First-principles data

CeCoNiBi2 [P4/nmm]
functional: r2SCAN+SOC
remark: doubtful
mean density of states in a window of roughly ±0.2 eV centred on E$_{F}$: 1.089 states/eV per atom
largest local magnetic moment (spin contribution): 0.889 Bohr magnetons
magnitude of the largest atomic orbital magnetic moment: 0.171 Bohr magnetons

C$_{22}$F$_{14}$ [C2/m], external pressure of 2 GPa
functional: PET-OMAD-S+D3(BJ) (machine-learned potential)
average volume per atom: 11 Å³ per atom
measured: C22F14 (C2/m) at ambient pressure: volume 12.50 Å³/atom (diffraction)

Au$_{6}$GeSO$_{8}$ [I4$_{1}$/amd], cell parameters taken from Ag$_{6}$GeSO$_{8}$
functional: DFT-PBEsol
mean density of states in a window of roughly ±0.4 eV centred on E$_{F}$: 0.335 states/eV per atom

LiNbO3-type ZnSnO3 [R3c]
functional: DFT-PBEsol
directionally averaged hole effective mass (harmonic mean): 2.216 mₑ

BaSiP$_{2}$O$_{8}$ [C2/m]
functional: DD-r2SCANH
calculated minimum vertical band gap: 9.512 eV

hexagonal La2O2S [P-3m1], -1% uniaxial strain along [1-100]
functional: DFT (r2SCAN)
average volume per atom: 20 Å³ per atom
measured: unstrained La2O2S (P-3m1): volume 19.70 Å³/atom (diffraction)

C$_{8}$H$_{18}$N$_{2}$Te$_{4}$ [C2/m], external pressure of 2 GPa
functional: r2SCAN+D3(BJ)
mass per unit volume: 3.060 g/cm^3
mean nearest-neighbour (NN) spacing: 1.225 Å
minimum first-shell distance around C: 1.085 Å
maximum first-shell bond length around carbon: 1.488 Å
volume change: -19.89 %

RhPtAl$_{2}$ [P4/mmm]
functional: vdW-DF2
remark: without LO-TO splitting
highest phonon wavenumber at q = 0 (without LO–TO splitting): 274 1/cm

Pb$_{3}$Cd$_{2}$S$_{5}$ [I4/mmm], (100)-plane biaxial strain: -0.75%
functional: hybrid DFT (HSE06)
c-axis lattice parameter: 28.12 Å
mass per unit volume: 6.945 g/cm^3
mean nearest-neighbour (NN) spacing: 2.698 Å
minimum first-shell distance around Cd: 2.557 Å
maximum first-shell bond length around cadmium: 2.927 Å
lattice strain Δd/d$_{0}$ of the (100) planes: 0.642 %

MgZnO$_{2}$ [I$\bar{4}$2d], (001)-plane biaxial strain: -0.75%
functional: evGW@r2SCAN
calculated minimum vertical band gap: 5.125 eV
measured: MgZnO2 (alloy, P63mc): band gap 4.5 eV (film)

Ga$_{2}$TeS [P$\bar{6}$m2], P3m1 ordering, 0% unlike pairs
functional: B3PW91
remark: doubtful: it includes the strain energy of another functional's geometry
relative energy vs. the P$\bar{3}$m1 ordering with 0% heteroatomic pairs: -0.159 meV atom⁻¹

C$_{34}$H$_{42}$N$_{6}$NiS$_{4}$ [P$\bar{1}$]
functional: rVV10
remark: doubtful: the cell isn't fully relaxed
lowest zone-center optical phonon frequency (negative if imaginary): 34.73 1/cm